DFT results

Q: What does r2SCAN meta-GGA give for the (210) surface of Li8Al [I4/mmm]?
A: The work function is 2.98 eV.

Task: estimate the r2SCAN meta-GGA result for LiV26N27 [P-6m2].
Answer: volume 8.5 Å³ per atom

Q: What does r²SCAN+rVV10 give for Be1 Hg4 Se8 Zn3 [#1]?
A: The formation energy is -0.53 eV per atom.

Q: What does r2SCAN meta-GGA give for the (2-1-11) facet of C1 N2 Ta6 [#162]?
A: The work function is 4.61 eV.

Task: estimate the r²SCAN+rVV10 result for Ni22Ge7S4 [Cm].
Answer: volume 12.5 Å³ per atom

Q: What does r2SCAN meta-GGA give for Al1 Cr4 Cu1 Te8 [#216]?
A: The volume is 26.2 Å³ per atom.

Task: estimate the r2SCAN meta-GGA result for B1 Ir1 Ta1 [#62].
Answer: formation energy -0.65 eV per atom

Q: What does DFT (PBEsol) give for D88 pentatitanium trisilicide?
A: The volume is 15.0 Å³ per atom.
As measured, Ti5Si3 (P63/mcm) has a volume of 15.57 Å³/atom (diffraction).

Q: What does r²SCAN+rVV10 give for S3 Sn1 Ta1 [#2]?
A: The formation energy is -0.92 eV per atom.

Task: estimate the r2SCAN meta-GGA result for a neutral O vacancy in Gd3CuO6 [P-1] (O-rich).
Answer: formation energy 2.11 eV

Q: What does DD-RSH-CAM with spin-orbit coupling give for Cu7InAl6O14 [R-3]?
A: The theoretical band gap is 4.07 eV.

Q: What does r2SCAN meta-GGA give for Sc2CoGe6 [Cmce]?
A: The net magnetic moment is 0.00 μB per atom.

Q: What does r2SCAN meta-GGA give for Bi2Mo3O12 [P21/c]?
A: The net magnetic moment is 0.00 μB per atom.

Q: What does r2SCAN meta-GGA give for Ho1 P2 Rh2 [#164]?
A: The shear modulus is 68 GPa and the Young's modulus is 177 GPa.

Q: What does r2SCAN meta-GGA give for B1 C6 N1 Si8 [#111]?
A: The formation energy is -0.31 eV per atom.

Task: estimate the r2SCAN meta-GGA result for the (1 1 1) facet of Ag1 Al2 [#225].
Answer: work function 4.35 eV